DFT results

| crystal | symmetry | case | theory | remark | result | measured |
|---|---|---|---|---|---|---|
| CaS$_{4}$Sc$_{2}$ | Pnma | - | r2SCAN | - | cell volume per atom 21 Å³ per atom | volume = 20.63 Å³/atom (diffraction) |
| ordered TlIn$_{0.5}$Ga$_{0.5}$Te$_{2}$ | I$\bar{4}$2m | - | r2SCAN+rVV10 | - | crystal density 7.18 g/cm3; energy relative to competing phases 3 meV per atom; cohesive energy (E$_{coh}$) 2.99 eV atom⁻¹ | - |
| CuInMg$_{2}$Te$_{4}$ | I$\bar{4}$2m | - | r2SCAN | - | crystal density 4.76 g/cm3; energy relative to competing phases 22 meV per atom; cohesive energy (E$_{coh}$) 3.04 eV atom⁻¹ | - |
| CoGe$_{2}$ | Fm$\bar{3}$m | - | r2SCAN | - | net magnetic moment μ 0.0 μB/atom | - |
| AuCs$_{3}$Na | Cmcm | - | r2SCAN+rVV10 | the magnetic order is undecided | net magnetic moment μ 0.0 μB/atom | - |
| AgCs$_{2}$F$_{6}$Sc | Fm$\bar{3}$m | (110) surface, against: InP | HSE06, as a correction to r2SCAN+rVV10 | about 1.6 eV less on a face of like energy | ionisation energy calculated with HSE06 7.40 eV; depth of the HSE06 conduction band minimum below the vacuum level 1.67 eV | - |
| CuMnS$_{2}$ | Cm | - | the study of a magnetic slab (r2SCAN) | - | surface moment enhancement Δm of the element with the largest magnetic moment -0.07 μB | - |
| CsIn$_{2}$Se$_{6}$Y$_{3}$ | P$\bar{1}$ | - | r2SCAN+rVV10 | - | E$_{f}$ -1.7 eV atom⁻¹ | - |
| AsB$_{5}$P$_{4}$ | I$\bar{4}$ | (112) surface | r2SCAN+rVV10 | - | surface energy σ 2.4 J/m2 | - |
| L21 Cu$_{2}$InTi | - | - | HSE06 | - | net magnetic moment μ 0.0 μB/atom | - |
| ordered Hf$_{1.5}$Zr$_{1.5}$O$_{5}$Se | Pc | (010) surface | r2SCAN+rVV10 | - | surface energy σ 1.7 J/m2 | - |
| CaO$_{5}$SiTi | C2/c | - | HSE06 | - | computed direct band gap 4.84 eV; crystal density 3.54 g/cm3; energy relative to competing phases -15 meV per atom | density = 3.523 g/cm³ (sphene, 298 K, X-ray diffraction) |
| NiPr$_{2}$Sn$_{6}$ | Cmmm | (131) surface, no spin | r2SCAN | - | surface energy σ 0.8 J/m2 | - |
| ScHf5N4 | C2/m | (401) surface | r2SCAN | - | work function 3.5 eV | - |
| LuO$_{3}$Sc | R$\bar{3}$ | - | r2SCAN | - | computed electronic band gap 4.9 eV | - |
| Ti2TaN3 | P63/mmc | (10-10) surface | r2SCAN | - | surface energy σ 2.6 J/m2 | - |